Calculated properties

| crystal | symmetry | case | theory | remark | volume [Å³ per atom] | measured |
|---|---|---|---|---|---|---|
| FeMnSi2 | No. 123 | - | PET-OMat-S (machine-learned potential) | - | 10.7 | - |
| BaBiO3 | Pm-3m | at 8 GPa | PET-OMat-S (machine-learned potential) | - | 16.3 | BaBiO3 (C2/m) at ambient pressure: volume = 16.51 Å³/atom (diffraction) |
| Al3Fe4Mn | No. 123 | +2% strain applied along the [001] axis | DFT-HSE06 | doubtful: the cell isn't fully relaxed | 14.0 | - |
| Co2Mn3Ni7 | No. 47 | -0.75% strain applied along the [100] axis | MEAM (force field) | - | 11.3 | - |
| Ga2In | No. 139 | (001) biaxial strain, ε = +1% | DFT-HSE06 | doubtful: the k-mesh, or the interpolation on it, may be too coarse | 21.7 | - |
| Xe (xenon) | No. 225 | - | PET-OMat-S+D3(BJ) (machine-learned potential) | - | 62.8 | - |
| A15 Cr3Rh | - | (001) biaxial strain, ε = +0.5% | SevenNet-l3i5 (machine-learned potential) | - | 12.5 | - |
| Al2Ga6Sc | No. 191 | - | r2SCAN-L | - | 17.3 | - |
| NV8 | No. 136 | - | PET-OMat-S (machine-learned potential) | - | 12.6 | - |
| GeN8PbSi4 | No. 82 | - | DFT-HSE06 | - | 10.8 | - |
| Cu3O2 | R-3m | - | DFT-r2SCAN | - | 12.6 | - |
| CrFe2Ni5 | No. 139 | (001) biaxial strain, ε = -2% | MEAM (force field) | - | 11.1 | - |
| S2SeSn3 | No. 15 | - | WC | - | 24.5 | - |
| Co3Fe3Hf4Mn2 | No. 166 | - | DFT-PBEsol | - | 13.4 | - |
| HgTl2PbBr4 | C2/m | -1.5% biaxial strain in the (100) plane | DFT-PBEsol | - | 32.1 | - |
| W2Mo2SSe7 | P3m1 | +0.5% biaxial strain in the (0001) plane | rev-vdW-DF2 | - | 20.4 | - |